DFT results

formula	space group	case	theory	result	measured
trigonal Ti2Pt2Li2O9	P-3c1, #165	-	DFT (r2SCAN)	volume 10.4 Å³/atom	-
orthorhombic Ca2OSe	Pmmn, #59	-	DFT (r2SCAN)	net spin moment 0.00 Bohr magnetons per atom	-
CaWO4	I41/a	(001) surface	DFT (r2SCAN)	surface energy σ 0.58 J m⁻²	-
tetragonal lithium aluminium oxide	P41212, #92	-	DFT (r2SCAN)	r2SCAN electronic dielectric constant 2.61	-
monoclinic Ta2Te3	C2/m, #12	-	rev-vdW-DF2	ΔH_f -0.33 eV per atom	-
Ca3N2	P-3m1	-	DFT (r2SCAN)	volume 17.1 Å³/atom	-
orthorhombic Cd3Cs2S4(010) slab	Ccce, #68	-	r2SCAN+rVV10	surface energy σ 0.36 J m⁻²	-
monoclinic CuLaS2	P21/c, #14	-	DFT (r2SCAN)	bulk modulus 71 GPa	-
hexagonal AgBaP(11-24) slab	P63/mmc, #194	-	DFT (r2SCAN)	surface energy σ 0.70 J m⁻²	-
tetragonal ordered ZnTe0.5S0.5	I-42d, #122	-	DFT (r2SCAN)	bulk modulus 62 GPa	-
cubic Pd15Mn8Ge8H	F-43m, #216	-	a learned potential, on a structure that the potential relaxed and DFT didn't	MLIP-relaxed volume (no DFT relaxation) 14.35 Å³/atom; E_f (MLIP energy and geometry, not DFT-relaxed) -0.431 eV per atom; ΔE_MLIP vs. competing phases (MLIP-relaxed, not DFT-relaxed) 52 meV/atom	-
2H-stannic sulfide	P-3m1, #164	Br incorporated on the S sublattice (Br_{S})	the study of a defect in HSE06 (with r2SCAN+rVV10's lattice and size correction)	HSE06 bromine donor ionization energy 0.07 eV; acceptor transition level of the defect above the valence band maximum (HSE06) 2.34 eV; deepest defect level from the nearest band edge (HSE06) 0.07 eV	-
orthorhombic barium indium oxide	-	-	DFT (r2SCAN)	net spin moment 0.00 Bohr magnetons per atom	-
BaTa2O6	Pbam	-	DD-r2SCANH with spin-orbit coupling	smallest vertical gap relative to the band gap E_g, both from DD-r2SCANH 0.60 eV	-
orthorhombic GaNi6Te2	Cmmm, #65	-	DFT (r2SCAN)	largest local moment 0.43 μB; magnetization 0.00 T; magnitude of the spin polarisation P at the Fermi energy 0.00 %; energy advantage of parallel spin alignment over the best alternative arrangement -7 meV per magnetic atom	-
tetragonal Al2SrC2	I4/mmm, #139	-	hybrid DFT (HSE06)	calculated E_gap 1.22 eV	-
trigonal AlSi2C2N	P3m1, #156	-	r2SCAN+rVV10	bulk modulus 222 GPa	-
monoclinic In2Zn3O6	P21/m, #11	-	DFT (r2SCAN)	elastic shear modulus 42 GPa; E-modulus 116 GPa	-
PdCu3As	P4/nmm	-	DFT (r2SCAN)	net spin moment 0.00 Bohr magnetons per atom	-
wurtzite gallium(III) antimonide	-	-	r2SCAN+rVV10	density ρ 5.59 g/cm^3; energy above the convex hull of competing phases 12 meV/atom; energy of cohesion 3.09 eV per atom	GaSb (F-43m): cohesive energy = 139 kcal/mol, or 3.01 eV per atom (four-coordinate structure); GaSb (sphalerite, F-43m): density = 5.619 g/cm³
tetragonal HgLi2SiC2	I-42d, #122	-	DFT (r2SCAN)	volume 10.8 Å³/atom	-
monoclinic Bi2O8Se2	P21/c, #14	-	HSE06+D3	net spin moment 0.00 Bohr magnetons per atom	-
rhombohedral Al2Yb4Sb2Se3	R-3m, #166	-	DFT (r2SCAN)	net spin moment 0.00 Bohr magnetons per atom	-
rhombohedral tristrontium tungstate	R-3, #148	-	DFT (r2SCAN)	ΔH_f -2.97 eV per atom	-
alpha-germanium(II) selenide	Pnma, #62	start: r²SCAN	GW (G₀W₀@r2SCAN)	calculated E_gap 1.19 eV	band gap = 1.16 eV (orthorhombic)
triclinic Zn3Mg2CuLi4Rb5TeS9	P1, #1	-	r2SCAN+rVV10	density ρ 3.49 g/cm^3; energy above the convex hull of competing phases 26 meV/atom; energy of cohesion 3.46 eV per atom	-
MnCr2O4	Fd-3m	-	DFT (r2SCAN)	volume 10.6 Å³/atom	volume = 10.72 Å³/atom (diffraction)
triclinic SnRu4Ge2Si(010) slab	P1, #1	-	DFT (r2SCAN)	surface energy σ 1.69 J m⁻²	-
cubic Ti2Al3Y3O12	Ia-3d, #230	-	DFT (r2SCAN)	volume 11.5 Å³/atom	-
trigonal Ga2CaSi2	P-3m1, #164	-	DFT (r2SCAN)	volume 20.9 Å³/atom	-
orthorhombic Pt5Mn2Li	Cmmm, #65	-	DFT (r2SCAN)	largest local moment 4.05 μB; magnetization 0.00 T; magnitude of the spin polarisation P at the Fermi energy 0.00 %; energy advantage of parallel spin alignment over the best alternative arrangement -39 meV per magnetic atom	-
hexagonal Ni2In	P63/mmc	-	DFT (r2SCAN)	ΔH_f -0.01 eV per atom	-